Calculated properties

At the PBE level, MgZnO2 in P3m1 shows a lowest optical phonon at the zone centre (negative if imaginary) of 128.5 cm⁻¹ and a mean electronic relative permittivity of 3.765.

At the r²SCAN+D3(BJ)-ATM level, VHfS4 in P2/m (remark: doubtful: it includes the strain energy of another functional's geometry) shows a formation energy of -1.42 eV/atom.

According to PBE, HfZrVRe3 in P6_3mc (+3% equibiaxial strain in (0001)) has a lattice constant a of 5.456 Å, a lattice constant c of 8.222 Å, a density of 13.78 g/cm³, a mean distance to the nearest neighbour of 2.733 Å, a shortest distance from Zr to its first shell of neighbours of 2.993 Å and a longest distance from Zr to its first shell of neighbours of 3.306 Å.

According to r2SCAN, SrCaHf2O6 in Imm2 (remark: doubtful) has a volume of 13.2 Å³/atom.

At the PBE level, PbAl2ZrO6 in R32 shows a mean electron effective mass of 1.37 m_e.

Measurements on Cu (Fm-3m) find a shear modulus of 45 GPa (fcc), a Young's modulus of 117 GPa (hard temper), a C11 of 168.4 GPa (single crystal, 300 K), a C12 of 121.4 GPa (cubic, single crystal, 298 K), a C44 of 75.3 GPa (fcc, single crystal, 298 K) and a Poisson's ratio of 0.35 (fcc). At the rev-vdW-DF2 level, Cu in Fm-3m (remark: doubtful) shows a shear modulus (Hill average) of 55.94 GPa, a Young's modulus (Hill average) of 150.4 GPa, an elastic constant C11 of 199.4 GPa, an elastic constant C12 of 141.2 GPa, an elastic constant C44 of 86.48 GPa and a Poisson's ratio (Hill average) of 0.344.

In experiments on CuAl (C2/m), the volume is 14.03 Å³/atom (diffraction). According to optB88-vdW, CuAl in Pm-3m has a volume of 13.6 Å³/atom.

At the r2SCAN level, CdInAlO4 in R3m (under an applied pressure of 6 GPa) shows a calculated smallest direct gap of 1.586 eV.

At the HSE06@PBE level, YAl4BN6 in P3m1 shows a calculated smallest direct gap of 3.840 eV.

According to HSE06, Sc2Ge2Se5 in P-3m1 has a calculated band gap of 1.18 eV.

According to PET-OMAD-S (machine-learned potential), hcp rhodium (under uniaxial strain of -0.5% in the [0001] direction) has an energy relative to the unstrained cell of 0.320 meV/atom and a uniaxial stress, positive in tension of -1.535 GPa.

At the PBE+U level, Gd3Sm2Si10 in P6/mmm shows a volume of 19.8 Å³/atom.

At the PBE level, Mn3Ag2Cu in P3m1 (remark: doubtful) shows a density of states within about 0.4 eV of the Fermi level of 0.885 states/eV per atom, a spin polarisation near the Fermi level of -20.82 % and a largest spin moment on one atom of 3.598 μB.

At the HSE06 level, a 2D sheet of silver bromide shows a calculated band gap of 2.95 eV.

At the PBE level, RhCo in P-6m2 (+2.4% equibiaxial strain in (10-10)) shows a net magnetic moment of 1.26 μB/atom.

According to BLYP, lithium tantalate in P4/mbm has a mean electron effective mass of 0.45 m_e.